Calculated properties

| compound | space group | case | theory | volume [Å³ per atom] | experiment |
|---|---|---|---|---|---|
| Li3H2F | P-3m1 | - | DFT-PBEsol | 8.0 | - |
| zinc-blende magnesium selenide | - | (111)-plane biaxial strain: +2.4% | DFT (LDA) | 26.0 | - |
| Ca2La4Sn2AsN | I4/mmm, #139 | - | HISS | 29.9 | - |
| V4CrFe3 | C2 | - | MACE-MPA-0 (machine-learned potential) | 12.2 | - |
| NaTl4Br3I2 | C2/m | - | DFT (r2SCAN) | 38.1 | - |
| Ta3Cu | Pm-3n, #223 | - | DFT (LDA) | 15.9 | - |
| As2OS2 | P1, #1 | - | HSE06+D3(BJ) | 19.5 | - |
| SiSe2 (silicon diselenide) | P6_322, #182 | - | SevenNet-l3i5 (machine-learned potential) | 35.2 | SiSe2 (Ibam): volume = 28.25 Å³/atom (diffraction) |
| Ru | R-3m | - | DFT-PBEsol | 13.4 | Ru (P63/mmc): volume = 13.57 Å³/atom (diffraction) |
| HfTeCl2 | R3m, #160 | - | PBEsol+D3(BJ)+SOC | 21.0 | - |
| BaAuCd3 | I4mm | - | MS0 | 26.8 | - |
| SnPb5S2Te4 | Cm | - | DFT-PBEsol | 30.5 | - |
| ordered SrLaNa0.5Li0.5SSe2 | Amm2, #38 | - | DFT (r2SCAN) | 26.9 | - |
| In2Al2NSb3 | P3m1, #156 | - | DFT-PBEsol | 26.7 | - |
| NbW | Cmmm, #65 | - | DFT (r2SCAN) | 16.8 | - |
| GeSi3C3Sn | Cm | - | HSEsol | 13.6 | - |
| HfRu2Si2 | I4/mmm, #139 | - | DFT (LDA) | 15.0 | - |
| ordered Mg0.25Cd0.75S0.25Te0.75 | P3m1, #156 | - | DFT (r2SCAN) | 32.1 | - |
| In2Ga4AlSb7 | Imm2, #44 | - | r²SCAN+rVV10 | 30.3 | - |
| NaLiCd2I6 | Cm | - | r²SCAN+D3(BJ) | 37.1 | - |
| PbInFeF6 | P3m1, #156 | - | SevenNet-0 (machine-learned potential) | 16.7 | - |
| LiYAuGa | F-43m, #216 | - | hybrid DFT (HSE06) | 19.7 | - |
| TiNb2Mn3 | P4/mmm | - | DFT (r2SCAN) | 13.9 | - |
| TaRu5Al4 | P4/mmm, #123 | - | revTPSS | 13.8 | - |
| Rb2CaZnF6 | Fm-3m, #225 | - | DFT (r2SCAN) | 15.7 | - |
| Ag (silver) | - | (110)-plane biaxial strain: +0.75% | EAM (force field) | 17.3 | unstrained Ag (Fm-3m): volume = 17.05 Å³/atom (293 K, diffraction) |
| LaPdSn | P-62m, #189 | +4.5% strain applied along the [11-20] axis | CHGNet 0.3.0 (machine-learned potential) | 24.8 | - |
| ordered Cd0.5Zn0.5Se | P-4m2, #115 | - | DFT-PBEsol | 25.1 | - |
| Sc3ZnC | Pm-3m, #221 | - | DFT-PBEsol | 17.7 | - |
| Al3GaN4 | Amm2 | - | DFT (LDA) | 10.9 | - |
| fluorite-type platinum dialuminide | Fm-3m, #225 | -1.2% strain applied along the [001] axis | DFT (LDA) | 16.8 | unstrained PtAl2 (Fm-3m): volume = 17.20 Å³/atom (diffraction) |
| SnPbTe2 | P4/mmm | - | DFT (r2SCAN) | 33.6 | - |